Computed values

1. Pt₃Ni₂Co₂Mn [Cm]: DFT-r2SCAN calculated E_g 0.00 eV
2. TiZr₂S₃Se₃ [Cm], 2D sheet, number of layers: 2: HSEsol calculated E_g 0.83 eV
3. CuCaP₂ [Cmcm], (001) surface plane, 12.8 Å thick layer: DFT-HSE06 calculated E_g 0.00 eV
4. Zr₆CO₂ [P3̄1m], (101̄0) surface plane, 4.9 Å thick layer: DFT-HSE06 calculated E_g 0.00 eV
5. PdPt₂La₃Mg₃ [P6̄2m]: DFT-r2SCAN calculated E_g 0.00 eV
6. Cu₄Ni₂Ca [I4/mmm], (101) surface plane, 3.8 Å thick layer: vdW-DF-cx calculated E_g 0.00 eV
7. ZnCoRuTa [F4̄3m], (110) surface plane, 4.2 Å thick layer: DFT-r2SCAN calculated E_g 0.00 eV
8. Mo2CrRuN4 [P3m1], (11-20) surface, 5.6 Å film: DFT (LDA) calculated E_g 0.00 eV
9. CuNi₂Co [P4/mmm], (110) surface plane, 3.5 Å thick layer: HSE12s calculated E_g 0.00 eV
10. Sn₂CuCo [P3̄m1], (101̄0) surface plane, 13.8 Å thick layer: DFT (LDA) calculated E_g 0.00 eV
11. NiMo₂W₃ [Amm2], (010) surface plane, 8.1 Å thick layer: HISS calculated E_g 0.00 eV
12. SiTe [P-3m1]: MS-PBEl calculated E_g 0.00 eV [observed: SiTe (amorphous): optical gap 1.24 eV (mobility edge to mobility edge transition, pump-probe reflectivity)]
13. K₂RbCl₃ [Immm], (010) surface plane, 12.7 Å thick layer: DFT (LDA) calculated E_g 4.66 eV
14. Hf₂CN [P4/nmm], (110) surface plane, 9.1 Å thick layer: DFT-PBEsol calculated E_g 0.00 eV
15. VTi₃C₃ [Cmcm], (001) surface plane, 8.6 Å thick layer: DFT-HSE06 calculated E_g 0.00 eV
16. Cd4Te3Se [P-43m]: DFT-r2SCAN calculated E_g 1.01 eV
17. PtCo₂Si₂, (100)-oriented film, about 13 Å thick, orientation given in the ordered crystal's axes, with nickel in place of the outermost cobalt: DFT-HSE06 calculated E_g 0.00 eV
18. CuTiHf [P4/mmm], (110) surface plane, 8.6 Å thick layer: DFT-HSE06 calculated E_g 0.00 eV
19. ordered Hf₀.₅Ti₀.₅NbGe [Fmm2]: DFT (LDA) calculated E_g 0.00 eV
20. CoMnO₄ [C2/m], 2D sheet, number of layers: 2: HSE06+D3(BJ) calculated E_g 2.65 eV
21. AlAg₅ [P6̄2m], (101̄0) surface plane, 8.6 Å thick layer: DFT-r2SCAN calculated E_g 0.00 eV
22. Al₂GaAs₃ [Cmc2₁], (100) surface plane, 12.0 Å thick layer: DFT (LDA) calculated E_g 1.25 eV
23. Cu₃Pd₂Y₂ [C2/m], (100) surface plane, 4.4 Å thick layer: DFT-PBEsol calculated E_g 0.00 eV
24. Ba3SiS2O3 [R3m]: DD-r2SCANH calculated E_g 5.23 eV
25. HBiSe₂O₆ [Cc]: DFT (LDA) calculated E_g 3.69 eV
26. ordered LaP₀.₈As₀.₂, (001)-oriented film, ~11 Å slab cut parallel to {110} of the cubic parent structure, with Sc occupying the outermost La sites: vdW-DF-cx+U calculated E_g 0.00 eV
27. Cu₁₃Ni₂ [P1̄], (010) surface plane, 10.7 Å thick layer: HISS calculated E_g 0.00 eV
28. InZnKCl₆ [C2]: DFT-HSE06 calculated E_g 5.17 eV
29. MgFe2 [P63/mmc], (10-10) surface, 8.3 Å film: PBEsol+DMFT calculated E_g 0.00 eV
30. PdSeS [P3m1], sheet, 1 layer: HSE06+D3(BJ) calculated E_g 1.38 eV [observed: bulk PdSeS (alloy, Pbca): band gap 0.65 eV]
31. Sc₄PS₄ [I4/m]: vdW-DF2 calculated E_g 0.00 eV
32. SrRuO3 [Imma]: DFT-r2SCAN calculated E_g 0.00 eV [observed: SrRuO3 (phase not stated): band gap 0 eV (metallic, no gap)]